DFT results

[r2SCANh] titanium orthosilicate (P2, monoclinic): theoretical minimum direct band gap = 5.207 eV
[PBE0@PBE] 6H-silicon carbide (P6_3mc, hexagonal), -1.2% biaxial strain parallel to (11-20): theoretical energy gap = 3.48 eV; vs lab value: unstrained SiC (6H, P63mc): band gap = 3.03 eV (0 K, indirect)
[r2SCAN] orthorhombic BaI2 (Pnma), +4.5% biaxial strain in the (001) plane: volume = 45.5 Å3/atom; vs lab value: unstrained BaI2 (Pnma): volume = 42.18 Å³/atom (diffraction)
[vdW-DF-cx] ZrMnO2Br2 (Pmm2, orthorhombic): volume = 20.4 Å3/atom
[PBE] Sc4YN5 (R-3m, rhombohedral): elastic stiffness coefficient c44 = 139.2 GPa, Poisson's ratio (Voigt–Reuss–Hill average) = 0.197, polycrystalline longitudinal sound velocity = 9.028 km/s, polycrystalline transverse sound velocity = 5.547 km/s, θD from the mean sound velocity = 793.4 K
[PBE+D3(BJ)] ordered In0.5Ga0.5Te (P-6m2, hexagonal): theoretical energy gap = 0.21 eV
[PBEsol] Li2TaNbO6 (R-3), +2% biaxial strain in the (0001) plane, other dimensions held: average in-plane stress (tensile positive) = 5.827 GPa
[PBE] CoCu3Al8 (C2): density of states within about 0.4 eV of the Fermi energy = 0.381 states/eV per atom
[PBE] CdGeS2 (I4/mcm), +1.2% biaxial strain in the (001) plane: electronic density of states at the Fermi level N(EF) = 0.362 states/eV per atom
[SevenNet-l3i5 (machine-learned potential)] beryllium hydride (P3_121, trigonal) (remark: without LO-TO splitting): highest optical phonon frequency at Γ = 1950 1/cm
[EAM (force field)] Fe3Co4Pt (Cmmm), -1.2% uniaxial strain along [001] (remark: doubtful: it relaxed to a cell whose proportions differ from the given one's by over 8%): volume = 11.3 Å3/atom
[LDA] AlGa3In2N6 (Cm, monoclinic), +3% biaxial strain parallel to (001): electron effective mass m* = 0.11 m0
[r2SCAN] SnHfO4 (Pnc2, orthorhombic): electron effective mass m* = 0.45 m0
[LDA] In3Cu5O4 (Cm), -3% biaxial strain in the (010) plane, other dimensions held (remark: doubtful: the average over energy may be far from the value at the Fermi level itself, and can even change the other way): density of states within about 0.4 eV of the Fermi energy = 0.178 states/eV per atom
[PBE] rhombohedral CuScO2, -1.2% uniaxial strain parallel to [0001]: ΔE vs. the undeformed cell = 1.831 meV atom⁻¹
[HSE06@PBE] ordered Ge0.25Si0.75 (R3m, rhombohedral): theoretical energy gap = 1.08 eV
[PBEsol] CuCd3 (Pm-3m): theoretical energy gap = 0.00 eV
[GW (G0W0@PBE)] cubic gallium(III) arsenide, uniaxially strained by -3% along [001], zero transverse strain: theoretical energy gap = 1.01 eV; vs lab value: unstrained GaAs (F-43m): band gap = 1.42 eV (296 K, photoluminescence peak)
[PBEsol] yttrium orthoaluminate (R3m, rhombohedral) (remark: doubtful): hole effective mass (harmonic mean over directions) = 1.583 m0
[PBE+D3] lutetium monosulfide (P6_3mc, hexagonal): density of states within about 0.2 eV of the Fermi energy = 1.505 states/eV per atom, mean carrier speed at the Fermi energy = 1.980 10⁵ m/s, total energy with respect to the NaCl-type structure = 528.4 meV atom⁻¹
[PBE] SnMg2SiN4 (I-4, tetragonal), +1.5% biaxial strain parallel to (100): ΔE vs. the undeformed cell = 3.508 meV atom⁻¹, average in-plane stress (tensile positive) = 3.026 GPa
[PBE] AlTi6Sb (P-6m2, hexagonal), P = 7.5 GPa: volume = 16.4 Å3/atom
[LDA] Fe2BaSe3 (Cmcm, orthorhombic): volume = 20.6 Å3/atom; vs lab value: Fe2BaSe3 (Pnma): volume = 24.50 Å³/atom (5 K, diffraction)
[LDA+U] HfSn2GeO8 (Cmm2): hole effective mass (harmonic mean over directions) = 1.593 m0